When barium zirconate in I4/mcm is calculated with WC, the calculated bandgap is 3.10 eV. When BaZrO3 (Pm-3m) is measured, the optical gap is 4.76 eV (assuming an indirect gap, at an unstated temperature, from a Tauc plot of transmission, on a single crystal).
When Sb₂B₃N₅ in R3m (5 GPa) is calculated with DFT-PBEsol, the volume change is -2.634 %.
We ran HSE03 on a sheet of InSbSTe2 (on the lattice of BiSbSTe2) and found that its calculated minimum direct energy gap is 1.294 eV.
We ran HSE06@PBE on InTe in R3m (-1.2% biaxial strain in the (0001) plane) and found that its calculated minimum direct energy gap is 0.985 eV. In the lab, unstrained InTe (tetragonal TlSe-type, I4/mcm) shows a band gap of 0.4 eV (77 K, scanning tunnelling spectroscopy).